compound; symmetry; case; theory; remark; result; experiment
TiVW6; P4/mmm; -; GGA-PBEsol; -; computed energy band gap 0.00 eV; -
Zn3Mg2Se4Te; Imm2; -; TPSSh; -; computed minimum direct band gap 2.165 eV; -
lanthanum(III) selenide; P-3m1; -; GGA-PBEsol; -; "lowest zone-center optical phonon frequency (negative if imaginary) 67.97 cm^-1; ⟨ε_∞⟩ 8.502; n_avg (long-wavelength limit, mean over directions) 2.916; extraordinary minus ordinary refractive index -0.013"; -
Lu4S3O4; Amm2; in the Y4S3O4 lattice; SCAN+rVV10; -; computed energy band gap 2.27 eV; -
W2ZrN3; Cm; -; rSCAN; -; electronic density of states near the Fermi level (within about 0.2 eV) 0.312 states/eV per atom; -
Au2Sr; Fd-3m; -; SevenNet-l3i5 (machine-learned potential); -; lowest zone-center optical phonon frequency (negative if imaginary) 33.51 cm^-1; -
BeRb2O2; Ibam; -; r2SCAN meta-GGA; -; mean atomic volume 17.0 Å³/atom; -
ZnSiSb2; I-42d; +0.5% (100) biaxial strain; SevenNet-0+D3(BJ) (machine-learned potential); without LO-TO splitting; maximum zone-center phonon frequency (no LO-TO splitting) 321 cm^-1; -
NbPt3; Pm-3m; on the lattice of NbIr3; GGA-PBEsol; -; "electronic density of states near the Fermi level (within about 0.2 eV) 1.253 states/eV per atom; Fermi-surface average of v_F 2.722 10⁵ m/s"; -
Al4V2Y; I4/mmm; -; MACE-MPA-0 (machine-learned potential); -; formation energy per atom -0.36 eV/atom; -
Pb5SSe3Te; R3m; -; SevenNet-l3i5 (machine-learned potential); -; "Hill-averaged shear modulus G_H 21.49 GPa; E_VRH 55.55 GPa; elastic stiffness coefficient c11 71.55 GPa; elastic stiffness coefficient c12 26.88 GPa; elastic stiffness coefficient c13 35.68 GPa; elastic stiffness coefficient c33 62.56 GPa"; -
ScSb3Se4TeS; Pm; -; MACE-MPA-0+D3(BJ) (machine-learned potential); -; formation energy per atom -0.60 eV/atom; -
white tin (tin); -; +0.5% axial strain in the [100] direction; r2SCAN meta-GGA; -; mean atomic volume 27.6 Å³/atom; unstrained Sn (I41/amd): volume = 27.05 Å³/atom (diffraction)
In2B3Sb5; R3m; -; PET-MAD-S 1.6 (machine-learned potential); -; mean atomic volume 24.2 Å³/atom; -
Al3Cu4Ti; P4/mmm; -; GGA-PBEsol; -; "electronic density of states near the Fermi level (within about 0.2 eV) 0.331 states/eV per atom; Hill-averaged shear modulus G_H 61.01 GPa; E_VRH 159.5 GPa; elastic stiffness coefficient c11 256.5 GPa; elastic stiffness coefficient c12 44.95 GPa; elastic stiffness coefficient c13 116.6 GPa"; -
InZnAgBa; R3m; -; TM; doubtful: it includes the strain energy of another functional's geometry; formation energy per atom -0.18 eV/atom; -